Al3Ba2SnZn4 (space group #115) by DFT (r2SCAN) => resistivity–mean free path product along the worst axis 30.7 ×10⁻¹⁶ Ω m²
YCu3Al2 (space group P6/mmm) by DFT (r2SCAN) => wavelength of the dip in R(λ) 510 nm, dip reflectance 36 %
Fe2MoAl (space group Fm-3m) by DFT (r2SCAN) => 3d-projected local density of states at the Fermi level per eV per iron atom 0.61, 4d-projected local density of states at the Fermi level per eV per molybdenum atom 0.59, 3p-projected local density of states at the Fermi level per eV per aluminum atom 0.18
Ba2Ga3Al5 (space group P-4m2) by DFT (r2SCAN) => stiffness matrix element C11 97.7 GPa, stiffness matrix element C12 29.6 GPa, stiffness matrix element C13 33.0 GPa, stiffness matrix element C33 108 GPa, stiffness matrix element C44 41.2 GPa, stiffness matrix element C66 40.7 GPa
Mn3O10Sr4 (space group #139) by r²SCAN+U => volume 11.7 A^3/atom; vs expt.: Mn3O10Sr4 (Cmce): volume 12.58 Å³/atom (293 K, diffraction)
Mg6FeO8 (space group Fm-3m) by r²SCAN+U => bulk-to-shear modulus ratio 1.37, longitudinal elastic wave velocity (v_l) 8.97 km s⁻¹, v_t 5.46 km s⁻¹, average acoustic velocity 6.03 km s⁻¹, Debye temperature 841 K, κ_min 2.4 W/m·K
BBaMnO4 (space group #62) by r²SCAN+U => fully spin-polarised energy range at the top of the valence band 1.11 eV, CBM offset between the two spin channels 1.29 eV
Cu2In9Y3 (space group #71) by DFT (r2SCAN) => mean Y Bader volume 18.4 Å^3, mean Cu Bader volume 17.7 Å^3, mean In Bader volume 25.8 Å^3
Br8Pb3V (space group #166) by r²SCAN+U+rVV10 => E_f -1.04 eV/atom
C10H6CuN6O8 (space group #2) by r²SCAN+rVV10 => stiffness matrix element C24 -6.5 GPa, stiffness matrix element C25 -4.6 GPa, stiffness matrix element C26 -4.2 GPa, stiffness matrix element C34 -7.1 GPa, stiffness matrix element C35 16.6 GPa, stiffness matrix element C36 5.2 GPa
BaF6MnZn (space group #149) by hybrid DFT (HSE06) => calculated VBM–CBM gap 4.75 eV
Al2MgMnPt4 (space group #166) by DFT (r2SCAN) => DOS(E_F) 0.40 per eV per atom